Ag3TaTe4 (No. 121) was studied in r²SCAN, where its magnetic moment equals 0.00 μB per atom. Within r²SCAN, CoNi2OsIr4Pt2 (No. 123) is found to have a bulk modulus of 286 GPa. Pt2ZnAl (No. 123) was studied in r²SCAN, where its formation energy equals -0.84 eV per atom. Within r²SCAN, 4H-gallium(III) arsenide is found to have a volume of 22.7 Å³ per atom. When GaAs (F-43m) is measured, the volume is 22.59 Å³/atom (diffraction).